formula & space group & case & measured & theory & remark & formation energy [eV per atom] \\
\hline
Mg₂PdZn & P4/mmm, tetragonal & - & - & PET-OMAD-S (machine-learned potential) & - & -0.4 \\
CaCo2O4 & Cmcm & - & - & PW91 & doubtful: it includes the strain energy of another functional's geometry & -1.6 \\
B20 CoSi & P2₁3, cubic & - & formation enthalpy = -100.4 kJ/mol (298 K) & DFT (LDA) & doubtful: it includes the strain energy of another functional's geometry & -0.6 \\
Ti₄Fe₅CoGa₂ & Amm2, orthorhombic & - & - & DFT (LDA) & doubtful: it includes the strain energy of another functional's geometry & -0.4 \\
TaTiZnSi & Fmmm, orthorhombic & - & - & DFT-PBEsol & - & -0.3 \\
epsilon-InSe & - & - & InSe (phase not stated): formation enthalpy = -28 kcal/mol (298 K) & PBE+D3 & - & -0.5 \\
Mn₄CoNi₃Al₄Si₄ & P4̄3m, cubic & - & - & DFT-r2SCAN & - & -0.3 \\
cubic Laves phase SrPd₂ & - & - & - & DFT-PBEsol & - & -0.6 \\
Al₅BN₆ & P6̄2m, hexagonal & - & - & DFT-r2SCAN & doubtful: it includes the strain energy of another functional's geometry & -1.0 \\
Hf₂Ti₃CN₄ & R3̄m, rhombohedral & - & - & MACE-MPA-0 (machine-learned potential) & - & -1.6 \\
ZrSnS4 & P2/m & - & - & DFT-r2SCAN & doubtful: it includes the strain energy of another functional's geometry & -1.1 \\
Sn₃GeSi₂N₈ & Pm, monoclinic & - & - & AM05 & doubtful: it includes the strain energy of another functional's geometry & -0.2 \\
Sc3Cu2Ru & P-3m1 & - & - & DFT-PBE & - & -0.4 \\
1H-CaAlSi & - & - & - & PBE+D3 & doubtful: it includes the strain energy of another functional's geometry & -0.4 \\
MgCd2ZnTe4 & I-4 & - & - & rSCAN & doubtful: it includes the strain energy of another functional's geometry & -0.7 \\
Pb₂SSe & P4/nmm, tetragonal & - & - & DFT-r2SCAN & - & -0.7 \\
MgTiO₃ & R32, rhombohedral & - & MgTiO3 (R-3): formation enthalpy = -3.26 eV/atom (298 K, Kubaschewski's thermochemical tables) & DFT-PBEsol & - & -3.0 \\
Mg3ZnGe4O12 & C2 & - & - & MACE-MPA-0 (machine-learned potential) & - & -2.2 \\
Sn3GeN2Br2 & - & sheet & - & SevenNet-0 (machine-learned potential) & doubtful: it relaxed to a cell whose proportions differ from the given one's by over 8% & -0.1 \\
TiPdSi2 & Pmn21 & - & - & PET-OMat-S (machine-learned potential) & - & -0.5 \\
Sn₂SiGeSe₈ & P1̄, triclinic & - & - & DFT-r2SCAN & doubtful: it includes the strain energy of another functional's geometry & -0.1 \\
SbAsI₆ & R3, rhombohedral & - & - & PBE+D3(BJ) & - & -0.6 \\
InScS₃ & P6₃/mmc, hexagonal & - & - & PET-OMat-S (machine-learned potential) & - & -1.1 \\
MoS₂ & - & freestanding sheet & - & DFT-r2SCAN & - & -1.0 \\